DFT results

crystal; symmetry; method; average volume per atom [Å3/atom]; experiment
PtY3Gd3Sr4Ba3Te12; R3; r²SCAN; 35.7; -
PtOF2; C2/m; r2SCAN+rVV10; 12.1; -
Ta4Ba5O15; P-3m1; HSE06; 14.3; volume = 14.23 Å³/atom (diffraction)
GeWO4; Pnna; r2SCANh; 13.1; -
Nb2SiO5; P-1; r²SCAN; 11.1; -
Zn3Mn2Sb4; Cmce; r2SCAN+rVV10; 20.7; -
IrInCoS4; C2/m; r2SCAN+rVV10; 17.8; -
Sr5O3; P4/nmm; r²SCAN; 27.8; -
Ca2AlVO6; I41/a; r²SCAN; 12.0; -
Sb3Te7; C2; r2SCAN+rVV10; 32.8; -
MgB2C6; P21/c; r²SCAN; 9.6; -
BiLi5O; P212121; r²SCAN; 15.3; -
MgSc4Si2; Cmcm; r²SCAN; 21.3; -
HgCuPCl; Cmmm; r2SCAN+rVV10; 23.4; -
Ca2Mn2P3H; Cmcm; r²SCAN; 18.9; -
Ti2GeWN6; P21/c; r²SCAN; 12.4; -